{"compound": "TaRh2", "space_group": "Immm", "method": "PET-OMat-S (machine-learned potential)", "bulk modulus [GPa]": 227}
{"compound": "Zr3Pd5", "space_group": "P4/mmm", "method": "PET-OMAD-S (machine-learned potential)", "bulk modulus [GPa]": 149}
{"compound": "Na5PO4Te", "space_group": "P4/nmm", "method": "MACE-MPA-0 (machine-learned potential)", "bulk modulus [GPa]": 32}
{"compound": "Zr6O2N", "space_group": "P-31m", "system": "same cell size and shape as Zr6C2N", "method": "SevenNet-0 (machine-learned potential)", "bulk modulus [GPa]": 138}
{"compound": "Co3Sn2Pd2Ni", "space_group": "P-4m2", "method": "MACE-MPA-0 (machine-learned potential)", "remark": "doubtful: it relaxed to a cell whose proportions differ from the given one's by over 8%", "bulk modulus [GPa]": 137}
{"compound": "NaAlTe2", "space_group": "I-42d", "method": "PET-OMat-S (machine-learned potential)", "remark": "doubtful: it relaxed to a cell whose proportions differ from the given one's by over 8%", "bulk modulus [GPa]": 22}
{"compound": "V3Cr3Ge2", "space_group": "R32", "method": "MACE-MPA-0 (machine-learned potential)", "bulk modulus [GPa]": 200}
{"compound": "LiGe2", "space_group": "R-3m", "method": "DFT (PBEsol)", "bulk modulus [GPa]": 34}
{"compound": "HgTaNi2", "space_group": "P4/mmm", "method": "SevenNet-l3i5 (machine-learned potential)", "bulk modulus [GPa]": 132}
{"compound": "Zr3Pt4Sb4", "space_group": "I-42m", "method": "PET-OMat-S (machine-learned potential)", "bulk modulus [GPa]": 116}
{"compound": "GaAl4As5", "space_group": "I-4m2", "method": "r2SCAN meta-GGA", "bulk modulus [GPa]": 76}
{"compound": "Sc6In2ON", "space_group": "P4/mmm", "method": "DFT (PBEsol)", "bulk modulus [GPa]": 111}
{"compound": "WCo2Al", "space_group": "Fm-3m", "method": "EAM (force field)", "bulk modulus [GPa]": 160}
{"compound": "platinum silicide", "space_group": "P63/mmc", "system": "same cell size and shape as PtGe", "method": "r2SCAN meta-GGA", "bulk modulus [GPa]": 131}
{"compound": "chromium dinitride", "space_group": "P63/mmc", "method": "DFT (PBEsol)", "bulk modulus [GPa]": 353, "observed": "bulk modulus = 286 GPa (in situ high-pressure X-ray diffraction)"}
{"compound": "BeCd6Te7", "space_group": "R3", "method": "r2SCAN meta-GGA", "bulk modulus [GPa]": 43}
{"compound": "NiAg8In5", "space_group": "Amm2", "method": "MACE-MPA-0 (machine-learned potential)", "bulk modulus [GPa]": 72}
{"compound": "La4InGaN2", "space_group": "P-6m2", "method": "DFT (PBEsol)", "bulk modulus [GPa]": 62}
{"compound": "Na4WO5", "space_group": "I4", "method": "SevenNet-l3i5 (machine-learned potential)", "bulk modulus [GPa]": 41}
{"compound": "Rb4CdZnSn2", "space_group": "C2/m", "method": "r2SCAN meta-GGA", "bulk modulus [GPa]": 14}
{"compound": "TiGeO4", "space_group": "I-4m2", "method": "DFT (PBEsol)", "bulk modulus [GPa]": 193}
{"compound": "HfZr3Ti3Mg", "space_group": "P3m1", "method": "PET-MAD-S 1.6 (machine-learned potential)", "bulk modulus [GPa]": 81}
{"compound": "MgZrFeGe2", "space_group": "C2/m", "method": "MACE-MPA-0 (machine-learned potential)", "bulk modulus [GPa]": 107}
{"compound": "Ca4BiTe2Br", "space_group": "Cccm", "method": "PET-OMat-S+D3(BJ) (machine-learned potential)", "bulk modulus [GPa]": 38}